Crystal & Symmetry & System & expt. & Functional & Remark & Result \\
\hline
Ti$_2$RuAl & Immm & - & - & r2SCAN & - & ΔE$_f$ -0.55 eV/atom \\
In2Ga2NAs3 & Cm & - & - & optB86b-vdW & doubtful: it includes the strain energy of another functional's geometry & ΔE$_f$ -0.15 eV/atom \\
LuRhH$_6$ & R$\bar{3}$m & - & - & r2SCAN & - & C13 48.09 GPa; C33 153.2 GPa; C44 33.07 GPa; Poisson's ratio (Voigt–Reuss–Hill average) 0.269; polycrystalline longitudinal elastic wave velocity v$_l$ 4.455 km/s; polycrystalline transverse sound velocity 2.506 km/s \\
L12 TaRh3 & Pm-3m & -1.2% uniaxial strain along [001] & - & HSE06 & - & electronic DOS in a window of about ±0.2 eV centered on the Fermi energy 0.334 states/eV per atom; ⟨v$_F$⟩ 7.017 10⁵ m/s; strain energy 2.427 meV/atom; axial stress under uniaxial loading (tensile positive) -4.347 GPa \\
CoAl4 & R-3m & - & - & EAM (force field) & without LO-TO splitting & highest Γ-point phonon frequency 292 cm⁻¹ \\
Ti$_3$N & R$\bar{3}$c & - & - & r2SCAN & - & ΔE$_f$ -1.08 eV/atom \\
Co$_2$HfSi$_2$ & I4/mmm & +3% biaxial strain in the (100) plane & - & LDA & - & electronic DOS in a window of about ±0.2 eV centered on the Fermi energy 0.533 states/eV per atom \\
stishovite (SiO$_2$) & P4$_2$/mnm & -1% uniaxial strain along [100] & unstrained SiO2 (P42/mnm): volume 7.76 Å³/atom (diffraction) & PBEsol & - & average volume per atom 7.8 Å3/atom \\
Al$_3$PAs$_2$ & I$\bar{4}$m2 & - & - & TASK & - & hole conductivity effective mass (directional harmonic mean) 0.333 m0 \\
Ge3Si5 & R3m & +1.6% uniaxial strain along [0001], other dimensions held & - & PBEsol & - & strain energy 2.912 meV/atom; axial stress under uniaxial loading (tensile positive) 2.751 GPa \\
Mg$_3$Au$_3$Ge & R$\bar{3}$m & - & - & PBEsol & - & ΔE$_f$ -0.34 eV/atom \\
Tl$_2$SnHg$_2$Te$_4$ & C2/m & - & - & PET-OMAD-S (machine-learned potential) & without LO-TO splitting & highest Γ-point phonon frequency 130 cm⁻¹ \\
K$_2$RbBiF$_6$ & R3 & +3% biaxial strain in the (11-20) plane & - & DD-RSH-CAM & - & calculated minimum direct band gap 9.470 eV \\
BaAg$_2$GeS$_2$Te$_2$ & C2 & - & - & PET-MAD-S 1.6 (machine-learned potential) & without LO-TO splitting & highest Γ-point phonon frequency 364 cm⁻¹ \\
Ag$_2$GaBSSe$_3$ & P1 & - & - & r2SCAN & - & mass per unit volume 5.583 g cm⁻³; average nearest-neighbor distance 2.187 Å; lattice parameter a 5.730 Å; unit-cell parameter b 5.907 Å; lattice parameter c 6.440 Å; average distance from B to its 4 nearest neighbors 2.044 Å \\
1T-HfSe$_2$ & P$\bar{3}$m1 & +1.6% uniaxial strain along [1-100] & - & r2SCAN+D3(BJ) & - & average volume per atom 25.5 Å3/atom \\